| Formula | Space group | Case | Method | Remark | Result | lab value |
|---|---|---|---|---|---|---|
| MgLaRhGe2 (100) | I-4m2 | film thickness 8.3 Å | HSEsol | - | electronic density of states near the Fermi level (within about 0.2 eV) 0.419 states/eV per atom | - |
| Cr4AlTe8 | F-43m | neutral tellurium monovacancy (3-fold site), vs. pure elements, 26 atoms/cell | PBEsol | - | formation energy E_f 1.84 eV | - |
| AgAl | Pm-3m | - | PET-OMat-S (machine-learned potential) | - | mean atomic volume 16.7 Å³/atom | AgAl (R-3m): volume 17.18 Å³/atom (diffraction) |
| Na4InBr5 | - | slab cut parallel to the (100) plane, thickness ≈ 14 Å, indexed as {310} in the underlying cubic cell, Li substituted for the outermost Na | optB88-vdW | - | electron affinity 2.37 eV | - |
| GdAuSn | P6_3mc | - | PBEsol | - | calculated E_gap 0.00 eV | - |
| CdZnO2 | Cmc21 | (110) surface, 9.1 Å film | r²SCAN+D3(BJ) | doubtful: the cells may differ in a second way, such as a distortion that only some of them made, so their differences needn't come from the stated change | electron affinity 5.02 eV | - |
| Sc3NbPd12 | P4/mmm | neutral scandium monovacancy (site 1 of 2), 32-atom simulation cell | r²SCAN | - | electronic density of states near the Fermi level (within about 0.4 eV) 0.566 states/eV per atom | - |
| TiNb5Ta2C6 | Amm2 | - | HSEsol | - | calculated E_gap 0.00 eV | - |